crystal; space group; system; theory; remark; highest zone-center phonon [cm⁻¹]; experiment
Sb2Te2Se; P21/m; -; PET-OMat-S (machine-learned potential); without LO-TO splitting; 171; Sb2Te2Se (rhombohedral tetradymite-type, R-3m): highest zone-centre phonon = 168 cm⁻¹ (300 K, polarised micro-Raman)
aluminium oxide; Cmc2_1, no. 36; +3% biaxial strain in the (001) plane; r2SCAN; without LO-TO splitting; 1010; unstrained Al2O3 (corundum, R-3c): highest zone-centre phonon = 751 cm⁻¹ (ceramic, Raman backscattering)
CaO4Br2; Ccce, no. 68; on the lattice of SrO4Br2; rVV10; without LO-TO splitting; 660; -
ScAlN2; P3m1; -1.6% biaxial strain in the (0001) plane; PBEsol; without LO-TO splitting; 761; -
GaAlS2; P-6m2; -; PET-OMAD-S+D3(BJ) (machine-learned potential); without LO-TO splitting; 502; -
Ir5Cd; P4/mmm, no. 123; on the lattice of Pt5Cd; r2SCAN; without LO-TO splitting; 184; -
SrV2PdSe8; P-3, no. 147; -; PET-MAD-S 1.6 (machine-learned potential); without LO-TO splitting; 377; -
In6AlAs6P; R3m, no. 160; -; PBEsol; without LO-TO splitting; 417; -
V2WIn; P4/mmm, no. 123; on the lattice of Ti2WIn; PET-OMat-S (machine-learned potential); without LO-TO splitting; 237; -
Co7In; Fm-3m, no. 225; -; PET-OMat-S (machine-learned potential); without LO-TO splitting; 296; -
PbZn3O4; P-4m2, no. 115; -; MACE-MPA-0 (machine-learned potential); without LO-TO splitting; 456; -
SrCaPBr; R3m; -; PET-MAD-S 1.6+D3(BJ) (machine-learned potential); without LO-TO splitting; 255; -